crystal  space group  method  atomic volume [Å^3/atom]  lab value
MgTiO3  R32  DFT-PBEsol  10  MgTiO3 (R-3): volume = 10.26 Å³/atom (diffraction)
monoclinic ordered HfGe0.5Si0.5O4  C2/m, no. 12  MACE-MPA-0 (machine-learned potential)  11  -